| Compound | Symmetry | Case | measured | Method | Remark | Result |
|---|---|---|---|---|---|---|
| wurtzite GaN | - | - | band gap 3.44 eV (wurtzite, 300 K) | G0W0 with spin-orbit coupling | - | calculated energy band gap 3.50 eV |
| Sn2GeF8 | C2/m | - | - | r2SCAN+rVV10 | - | V/N 15.6 Å³ per atom |
| K3BaNb4O12 | Im-3m | - | - | r²SCAN | - | shear modulus 121 GPa; elastic modulus 301 GPa |
| zinc-blende CdTe | - | Br interstitial | - | the study of a defect (r2SCAN, against HSE06's band edges) | - | ΔH_f of the defect at E_F = E_VBM + E_g/2 in its most favorable growth limit 1.89 eV; interstitial formation energy at mid-gap (elemental reference) 0.81 eV |
| BiSc3S6 | Pnma | - | - | r2SCAN+rVV10 | - | shear modulus 33 GPa; elastic modulus 85 GPa |
| CdAlSbTe | R3m | - | - | the study of doping limits (r2SCAN+rVV10, against HSE06's band edges) | - | upper limit of the Fermi level under n-type doping, measured down from the CBM 0.39 eV; lowest Fermi level attainable by p-type doping, referenced to the VBM 0.30 eV |
| BaTe2F10 | C2/c | - | - | PBEsol ΔSCF, scaled to measurement | - | predicted lowest Ce³⁺ 4f → 5d excitation energy 4.82 eV |
| Tm6NpO12 | R-3 | - | - | HSE | 4f levels left out | calculated energy band gap 3.88 eV |
| dolomite-type BaTi(BO3)2 | R-3 | - | - | HSE | - | N_v*K* (electrons, HSE06) 2.3; HSE06 conduction-band effective mass in the light-mass direction 1.68 m_e; smallest HSE06-calculated vertical energy difference between the electron band and the next band near the CB edge 0.24 eV; assured electron complexity factor (HSE06) 1.8; assured electron density-of-states effective mass (HSE06) 3.20 m_e; minimum direct CB1–CB2 splitting near the CBM (HSE06, up to 5 eV) 0.24 eV |
| Hf2PdSb3 | P-4m2 | - | - | r²SCAN | - | shear modulus 39 GPa; elastic modulus 105 GPa |
| Nb2NiSi2 | C2/m | (311)-oriented surface, spin polarisation off | - | r²SCAN | - | workfunction 4.26 eV |
| Pd(IO3)2 | Pbca | scheme: MBD-FI, parts: layers | - | HSE06 without dispersion (on r2SCAN+rVV10's structures) | - | HSE06 exfoliation energy without dispersion correction 16.7 meV Å⁻² |
| Bi12In3TiO28 | P1 | - | - | r²SCAN | - | crystal density 8.68 g cm⁻³; energy above the lowest-energy combination of other phases 46 meV/atom; cohesive energy 4.10 eV atom⁻¹ |
| In2SbAs | P-4m2 | K interstitial | - | a hydrogen-like model (on r2SCAN+rVV10's band mass) | a hydrogen-like estimate | donor ionisation energy (E_C − E_D) 0.00 eV; min(E_T − E_V, E_C − E_T) for the deepest defect level 0.00 eV |
| Mg4Te3S | Pmm2 | interstitial S | - | r2SCAN+rVV10 | - | interstitial sulfur binding energy -0.45 eV; volume change on inserting one S atom 11.8 Å³; total magnetic moment of the cell with one extra S atom relative to the pristine cell 0.00 Bohr magnetons |
| Zr5Sn3N | P63/mcm | - | - | r²SCAN | - | shear modulus 75 GPa; elastic modulus 188 GPa |
| ZrRuSi | P-62m | - | - | r²SCAN | - | crystal density 7.69 g cm⁻³; energy above the lowest-energy combination of other phases 8 meV/atom; cohesive energy 6.54 eV atom⁻¹; density of states at the Fermi level 0.43 per eV per atom |
| MoRe2Se4 | P1 | - | - | r2SCAN+rVV10 | - | V/N 21.1 Å³ per atom |
| Sr2PdO3 | Immm | - | - | HSE | - | calculated minimum vertical gap between the valence and conduction bands 2.29 eV; bandgap calculated with spin–orbit coupling (SOC) 2.04 eV |
| calcium ferrite-type SrIn2O4 | - | - | - | DD-r2SCANH with spin-orbit coupling | - | smallest vertical gap relative to the band gap E_g, both from DD-r2SCANH 0.06 eV |
| SrAcRh | Pmmn | - | - | r²SCAN | - | crystal density 6.28 g cm⁻³; energy above the lowest-energy combination of other phases 20 meV/atom; cohesive energy 4.06 eV atom⁻¹; density of states at the Fermi level 0.47 per eV per atom |
| cubic spinel ZnIn2O4 | - | - | - | the study of doping limits (r2SCAN, against HSE06's band edges) | - | lowest Fermi level attainable by p-type doping, referenced to the VBM 2.04 eV; upper limit of the Fermi level under n-type doping, measured down from the CBM -0.90 eV |
| alpha-Bi2O3 | - | - | formation enthalpy -1.196 eV/atom (298 K) | r²SCAN | - | formation enthalpy -1.28 eV atom⁻¹ |
| Mn4Rh2As3 | Amm2 | double counting: fixed, kelvin: 600 | - | r2SCAN+DMFT at 600 K with a fixed double counting, paramagnetic | - | DMFT spectral gap in the paramagnetic state 0.0 eV; largest screened local moment along one axis from paramagnetic DMFT 3.68 Bohr magnetons; maximum root-mean-square z component of the instantaneous local moment in DMFT 3.82 Bohr magnetons |
| CoAsS | P213 | - | density 6330 kg/m³ (cobaltite) | r²SCAN | - | crystal density 6.41 g cm⁻³; energy above the lowest-energy combination of other phases 12 meV/atom; cohesive energy 3.97 eV atom⁻¹ |
| Cd4Se3S | Pmn21 | - | - | r²SCAN | - | V/N 27.9 Å³ per atom |
| MnFe6Co5 | Cmmm | (021)-oriented surface | - | r²SCAN | - | workfunction 4.00 eV |
| ZrCd7Sb16 | C2 | - | - | r2SCANh | - | formation enthalpy -0.05 eV atom⁻¹ |
| V4IrC2 | Cmcm | - | - | r²SCAN | - | formation enthalpy -0.54 eV atom⁻¹ |
| Mn3TeO6 | R-3 | (11-20)-oriented surface | - | r²SCAN | - | surface energy γ 0.78 J m⁻² |
| PbSb2O6 | P-31m | - | - | r2SCAN for the defects, against the other code's G0W0 band edges | - | Fermi-level limit for hole doping measured upward from the one-shot GW valence band top 0.72 eV; n-type pinning energy below the G0W0 conduction band minimum -0.25 eV |
| AlWO4 | C2/m | - | - | r²SCAN | - | magnetic moment 0.00 μ_B/atom |